{"formula": "trigonal LiNbO₃", "xc": "HSE06 hybrid DFT", "calculated E_g^dir [eV]": 5.173, "measured": "smallest direct gap 4.12 eV (optical absorption)"}
{"formula": "Li₂CdSiS₃Te", "sg": "Cm, monoclinic", "xc": "DFT (PBEsol)", "V/N [Å³/atom]": 22}
{"formula": "Ni₄MnGe₃", "sg": "Im3̄m, cubic", "xc": "PET-OMat-S (machine-learned potential)", "remark": "not the ground state", "bulk modulus K [GPa]": 142}
{"formula": "V₂Pd₅Pt", "sg": "I4/mmm, tetragonal", "xc": "HSE06 hybrid DFT", "remark": "not the ground state", "v_t (polycrystal) [km/s]": 2.618, "θ_D from elastic constants [K]": 354.5}
{"formula": "LaWN₃", "sg": "Cmcm, orthorhombic", "xc": "DFT (PBEsol)", "average electronic part of the relative permittivity": 8.529, "polarization-averaged long-wavelength refractive index": 2.920}
{"formula": "CsRbAu₂Br₂F₄", "sg": "Cm, monoclinic", "xc": "DFT (PBEsol)", "remark": "doubtful", "average electronic part of the relative permittivity": 2.826, "polarization-averaged long-wavelength refractive index": 1.681}
{"formula": "TaB", "sg": "Cmcm", "case": "+1.5% uniaxial strain along [001]", "xc": "r2SCAN meta-GGA", "lattice parameter along the a axis [Å]": 3.263, "b-axis length [Å]": 8.667, "c lattice constant [Å]": 3.203, "calculated density [g cm⁻³]": 14.06, "mean NN distance [Å]": 2.158, "shortest Ta–X distance (X in the first shell) [Å]": 2.401, "measured": "TaB (Cmcm): a = 3.275, b = 8.66, c = 3.153 Å (on the paper's own axes); unstrained TaB (Cmcm): density 14.28 g/cm³"}
{"formula": "CoPtNi₂N", "sg": "P4/mmm, tetragonal", "xc": "r2SCAN meta-GGA", "remark": "not the ground state; doubtful: the cell isn't fully relaxed", "density of states within about 0.4 eV of the Fermi energy [states/eV per atom]": 1.021, "spin polarization ratio near the Fermi energy [%]": -3.22, "maximum local spin moment [Bohr magnetons]": 1.912}
{"formula": "KNaLi₂Te₂", "sg": "P4mm, tetragonal", "xc": "DFT (PBEsol)", "remark": "without LO-TO splitting", "highest Γ-point phonon frequency [cm-1]": 347}
{"formula": "ZrAs", "sg": "P63/mmc", "case": "started as NiAs type", "xc": "HSE03+SOC", "remark": "doubtful: it includes the strain energy of another functional's geometry", "E − E(P63/mmc) [meV atom⁻¹]": 73.64}
{"formula": "Rh₃Co₂", "sg": "I4/mmm, tetragonal", "xc": "DFT (PBEsol)", "V/N [Å³/atom]": 12}
{"formula": "GaAl₄P₅", "sg": "I4̄, tetragonal", "case": "under biaxial strain of +0.5% in the (110) plane", "xc": "r2SCAN meta-GGA", "lowest ω_opt(Γ) (< 0 if imaginary) [cm-1]": 142.4, "average electronic part of the relative permittivity": 7.714, "polarization-averaged long-wavelength refractive index": 2.777}
{"formula": "Nb₄Ta₃TiSi₄", "sg": "C2/m, monoclinic", "xc": "OFR2", "density of states within about 0.4 eV of the Fermi energy [states/eV per atom]": 0.563}
{"formula": "AgInGa₂", "sg": "Pmm2, orthorhombic", "xc": "v2-sregTM", "remark": "doubtful", "density of states within about 0.2 eV of the Fermi energy [states/eV per atom]": 0.414, "average Fermi velocity [10⁵ m/s]": 9.034}
{"formula": "CdHgSTe", "sg": "Pm, monoclinic", "xc": "DFT (PBEsol)", "ΔH_f [eV per atom]": -0.3}
{"formula": "Ba₂Mn₂FeCoP₄", "sg": "C222, orthorhombic", "xc": "HSE06 hybrid DFT", "remark": "doubtful: the cells may be in different spin or electronic states, so their differences needn't come from the stated change", "V/N [Å³/atom]": 18}
{"formula": "A15 Fe", "sg": "Pm-3n", "case": "-1.2% biaxial strain in the (001) plane", "xc": "DFT (PBEsol)", "lowest ω_opt(Γ) (< 0 if imaginary) [cm-1]": 162.7}
{"formula": "BeCd₂Zn₂Se₅", "sg": "Imm2, orthorhombic", "xc": "SCAN+rVV10", "calculated E_g^dir [eV]": 1.502}
{"formula": "Ruddlesden–Popper Cs₃Cd₂Cl₇", "xc": "HSE06 hybrid DFT", "ΔH_f [eV per atom]": -1.7}
{"formula": "K₂CdSiSe₄", "sg": "I4̄2m, tetragonal", "xc": "DFT (PBEsol)", "ε(0)": 9}
{"formula": "RhCd", "sg": "P2₁3, cubic", "case": "fixed RhSn cell", "xc": "DFT (PBEsol)", "density of states within about 0.2 eV of the Fermi energy [states/eV per atom]": 1.002}
{"formula": "SrCaO2", "sg": "R-3m", "case": "-4.5% biaxial strain in the (11-20) plane, other dimensions held", "xc": "HSE06 hybrid DFT", "calculated E_g^dir [eV]": 4.996}
{"formula": "RbBaSbCl₆", "sg": "P312, trigonal", "xc": "DFT (PBEsol)", "m_e* [m_e]": 1.25}
{"formula": "RbAuH₂I₄", "sg": "I222, orthorhombic", "xc": "r2SCAN meta-GGA", "directionally averaged hole effective mass (harmonic mean) [m_e]": 1.170}